* Nb4W5 (I4/mmm), +3.6% uniaxial strain along [110], other dimensions held: PET-OMAD-S (machine-learned potential) energy relative to the unstrained cell 19.92 meV/atom, uniaxial stress, positive in tension 10.48 GPa
* Co4IrNiAl2 (Cmmm): MACE-MPA-0 (machine-learned potential) lowest optical phonon at the zone centre (negative if imaginary) 26.07 cm⁻¹
* ordered Ta0.75Nb0.25N (#44), +0.5% biaxial strain parallel to (010): PBEsol density of states within about 0.2 eV of the Fermi level 0.051 states/eV per atom, energy relative to the unstrained cell 1.256 meV/atom, mean in-plane stress, positive in tension 3.993 GPa
* β-TaNO (P21/c), at 5 GPa: optB86b-vdW calculated band gap 1.95 eV; vs measured: TaNO (P21/c) at ambient pressure: band gap = 2.5 eV (approximate value)
* PuS (Pm-3m): PBEsol density of states within about 0.2 eV of the Fermi level 1.929 states/eV per atom, mean Fermi velocity 1.098 10⁵ m/s, spin polarisation near the Fermi level 88.68 %, largest spin moment on one atom 5.542 μB
* TaYN2O (#69): PBEsol volume 12.1 Å³/atom
* Sn4SiCGe4 (#1), 3 GPa: GAM calculated smallest direct gap 0.272 eV
* RuCr3V2 (#166): MACE-MPA-0 (machine-learned potential) lowest optical phonon at the zone centre (negative if imaginary) 65.16 cm⁻¹
* Cu3NiCo4 (#166): EAM (force field) (remark: without LO-TO splitting) top optical phonon 308 cm-1
* Co4Ir3 (#71), 3 GPa: PBEsol net moment 0.55 μB/atom
* MoTiS2Te2 (#187), +2.25% biaxial strain parallel to (0001): HSE06 calculated band gap 0.00 eV
* Co7W (#225): OFR2 net moment 1.04 μB/atom
* Ag4Cd2SiGeS8 (Pm), +1% biaxial strain in the (001) plane: SevenNet-0 (machine-learned potential) energy relative to the unstrained cell 0.804 meV/atom, mean in-plane stress, positive in tension 0.562 GPa
* RhIrGe4 (#123): PET-OMAD-S (machine-learned potential) energy of formation -0.29 eV/atom
* CsO2I (#15): PBEsol refractive index at 193 nm 1.770, extinction coefficient at 193 nm 0.539, long-wavelength refractive index (mean over directions) 2.031
* SnNiAu (#189): MACE-MPA-0 (machine-learned potential) volume 17.2 Å³/atom
* TlOsBr6 (#166), -0.75% axial strain in the [11-20] direction: r²SCAN volume 32.1 Å³/atom
* D022 Pt3V (#139): optPBE-vdW net moment 0.17 μB/atom; vs measured: saturation moment per atom = 0.025 μB (4.2 K, high-field magnetization to 150 kOe)
* GaZn3Pt10Y2 (#38): PET-OMat-S (machine-learned potential) energy of formation -0.79 eV/atom
* MnGe4Te5 (#79): PET-OMat-S (machine-learned potential) (remark: not the ground state) energy of formation -0.08 eV/atom
* Sc3AsS3 (#11): r²SCAN (remark: without LO-TO splitting) top optical phonon 382 cm-1
* NaIn3As2S2 (P-4m2): BEEF-vdW (remark: doubtful: the result may have an error that comes from the set-up or the analysis) lowest optical phonon at the zone centre (negative if imaginary) 40.81 cm⁻¹
* CH3SiNO (#62), -2% biaxial strain parallel to (001): r²SCAN+D3(BJ) calculated smallest direct gap 6.203 eV
* HgMgCd4Se4Te2 (#25), 3 GPa: HSE06 lattice constant a 4.361 Å, lattice constant b 4.365 Å, lattice constant c 18.27 Å, density 5.948 g/cm³, mean distance to the nearest neighbour 2.632 Å, shortest distance from Cd to its first shell of neighbours 2.622 Å
* Hf5InN4 (#12): PET-OMat-S (machine-learned potential) volume 14.3 Å³/atom
* LaMg2Li (#225): PBEsol+SOC calculated band gap 0.00 eV
* Sc5Ge3 (#193), +3% biaxial strain parallel to (0001): r²SCAN+SOC volume 21.1 Å³/atom
* InAl3Cu2Ag (#38): PBEsol volume 15.8 Å³/atom
* SnNiCo2 (#123): optB86b-vdW (remark: without LO-TO splitting) top optical phonon 265 cm-1
* C3Si3N8 (P-6): r²SCAN density 3.363 g/cm³, mean distance to the nearest neighbour 1.539 Å, lattice constant a 7.044 Å, lattice constant c 2.670 Å, mean distance from the C site to its 4 nearest neighbours 1.517 Å
* WGeO4 (#52): PBEsol mean electron mass 2.45 m_e
* Al8Mo4U (#139): MACE-MPA-0 (machine-learned potential) volume 17.0 Å³/atom